1. 1T-tin disulfide: GLLB-SC electron effective mass 0.49 m_e
2. CuSn4 (space group P3121): r²SCAN+rVV10 formation energy 0.12 eV/atom
3. MoFeMn₈Ti₁₀ (space group I4/mmm): MACE-MPA-0 (machine-learned potential) lowest optical phonon at the zone centre (negative if imaginary) 59.05 cm⁻¹
4. Pt (platinum) (space group R3̄m): CHGNet 0.3.0 (machine-learned potential) shear modulus (Hill average) 24.74 GPa, Young's modulus (Hill average) 71.63 GPa, energy relative to the fcc structure 2.87 meV/atom, Poisson's ratio (Hill average) 0.448, longitudinal speed of sound in a polycrystal 3.562 km/s, transverse speed of sound in a polycrystal 1.096 km/s [observed: Pt (Fm-3m): shear modulus = 62 GPa, Young's modulus = 169 GPa (resonance), Poisson's ratio = 0.387 (polycrystal, 291 K, cast), transverse speed of sound = 1730 m/s (293 K); Pt (fcc, Fm-3m): longitudinal speed of sound = 4080 m/s (293 K)]
5. NbLaCa₂O₆ (space group P2₁/c), uniaxially strained by -1% along [001]: PET-MAD-S 1.6 (machine-learned potential) volume 13.8 Å³/atom
6. RhMn₅ (space group Cmmm): DFT (r2SCAN) calculated band gap 0.00 eV
7. SnCu₆O₈ (space group Fm3̄m), at 6 GPa: rMS-RPBEl volume 12.7 Å³/atom
8. W₂NbS₃Se₃ (space group P3m1): DFT (r2SCAN) (remark: doubtful: it includes the strain energy of another functional's geometry) formation energy -0.82 eV/atom
9. Sn₃SeTe₂ (space group I4/mmm), at 1 GPa: DFT (r2SCAN) lattice constant a 4.400 Å, lattice constant c 18.62 Å, density 6.359 g/cm³, mean distance to the nearest neighbour 3.047 Å, shortest distance from Sn to its first shell of neighbours 2.980 Å, longest distance from Sn to its first shell of neighbours 3.194 Å
10. MgGeSbAs (space group P1): MACE-MPA-0 (machine-learned potential) transverse speed of sound in a polycrystal 1.478 km/s, elastic Debye temperature 162.3 K
11. K3MnO4 (space group I-42m): DFT (r2SCAN) (remark: doubtful) hole mass (harmonic mean over directions) 4.931 m_e
12. WCu3Al2 (space group P63/mmc): GAM volume 13.6 Å³/atom